Calculated properties

* Cu2ZnGeTe4 (space group I-42m): r2SCAN meta-GGA unit-cell edge length a 6.026 Å, unit-cell edge length c 11.99 Å, volumetric mass density 5.918 g cm⁻³, mean nearest-neighbour distance 2.580 Å, shortest Cu nearest-neighbour distance 2.554 Å, maximum distance from Cu to its first-shell neighbors 2.554 Å; vs measured: a = 5.999 Å (reported as stannite, Cu/Zn disorder likely, X-ray diffraction), density = 6.067 g/cm³ (stannite, 300 K, X-ray)
* BaLaAu2Sn2 (space group #164), ε_[0001] = +0.5%, uniaxial: r2SCAN meta-GGA unit-cell edge length a 4.818 Å, unit-cell edge length c 8.652 Å, volumetric mass density 8.664 g cm⁻³, mean nearest-neighbour distance 3.022 Å, shortest Ba nearest-neighbour distance 3.682 Å, maximum distance from Ba to its first-shell neighbors 4.326 Å
* ScCuSi (space group #194), (0001) plane strained biaxially by -0.8%: r2SCAN meta-GGA unit-cell edge length a 4.005 Å, unit-cell edge length c 6.823 Å, volumetric mass density 4.786 g cm⁻³, mean nearest-neighbour distance 2.499 Å, shortest Sc nearest-neighbour distance 2.873 Å, maximum distance from Sc to its first-shell neighbors 2.873 Å; vs measured: unstrained ScCuSi (TiNiSi type, Pnma): density = 4.81 g/cm³ (X-ray density, X-ray diffraction)
* ZnC4H4SeS3 (space group #1), P = 2 GPa: DFT (PBEsol) unit-cell edge length a 5.589 Å, lattice constant b 5.768 Å, unit-cell edge length c 7.284 Å, volumetric mass density 2.453 g cm⁻³, mean nearest-neighbour distance 1.444 Å, shortest Zn nearest-neighbour distance 2.287 Å
* tetragonal SrHfO3 (space group I4/mcm): r2SCAN meta-GGA unit-cell edge length a 5.743 Å, unit-cell edge length c 8.294 Å, volumetric mass density 7.628 g cm⁻³, mean nearest-neighbour distance 2.183 Å, average distance from Hf to its 6 nearest neighbors 2.076 Å; vs measured: SrHfO3 (orthorhombic perovskite, Pnma): density = 7.6 g/cm³
* NbVFe (space group Imma), +2.4% biaxial strain in the (010) plane: r2SCAN meta-GGA (remark: doubtful) unit-cell edge length a 5.014 Å, lattice constant b 4.964 Å, unit-cell edge length c 6.812 Å, volumetric mass density 7.822 g cm⁻³, mean nearest-neighbour distance 2.579 Å, shortest Nb nearest-neighbour distance 2.834 Å
* K3ClBr2 (space group P-3m1), at 2 GPa: r2SCAN meta-GGA unit-cell edge length a 4.456 Å, unit-cell edge length c 10.92 Å, volumetric mass density 2.764 g cm⁻³, mean nearest-neighbour distance 3.134 Å, shortest Cl nearest-neighbour distance 3.081 Å, maximum distance from Cl to its first-shell neighbors 3.081 Å
* ScInAl2N4 (space group P2/m): r2SCAN meta-GGA unit-cell edge length a 5.258 Å, lattice constant b 3.062 Å, unit-cell edge length c 5.333 Å, volumetric mass density 5.524 g cm⁻³, mean nearest-neighbour distance 2.112 Å, angle β between the conventional lattice vectors a and c 109.2 deg
* Sr4CdHgAs4 (space group #8), (001) plane strained biaxially by +0.5%: HSE06 hybrid DFT unit-cell edge length a 17.05 Å, lattice constant b 4.485 Å, unit-cell edge length c 7.626 Å, volumetric mass density 5.487 g cm⁻³, mean nearest-neighbour distance 2.890 Å, shortest Cd nearest-neighbour distance 2.705 Å
* ZnCdSb2P2 (space group P1): r2SCAN meta-GGA unit-cell edge length a 4.624 Å, lattice constant b 6.016 Å, unit-cell edge length c 6.230 Å, volumetric mass density 5.362 g cm⁻³, mean nearest-neighbour distance 2.446 Å, average distance from Cd to its 4 nearest neighbors 2.794 Å
* orthorhombic LaScO3 (space group Pnma), -0.8% biaxial strain in the (001) plane: r2SCAN meta-GGA unit-cell edge length a 5.749 Å, lattice constant b 8.032 Å, unit-cell edge length c 5.715 Å, volumetric mass density 5.835 g cm⁻³, mean nearest-neighbour distance 2.152 Å, shortest Sc nearest-neighbour distance 2.093 Å; vs measured: LaScO3 (Pnma): a = 5.791, b = 8.095, c = 5.68 Å (diffraction, on the paper's own axes); unstrained LaScO3 (perovskite, Pnma): density = 5.786 g/cm³ (from unit-cell volume)
* Al5Sb3As2 (space group #8), (001) plane strained biaxially by +0.75%: HSE06 hybrid DFT unit-cell edge length a 14.09 Å, lattice constant b 4.256 Å, unit-cell edge length c 10.35 Å, volumetric mass density 4.018 g cm⁻³, mean nearest-neighbour distance 2.554 Å, shortest Al nearest-neighbour distance 2.475 Å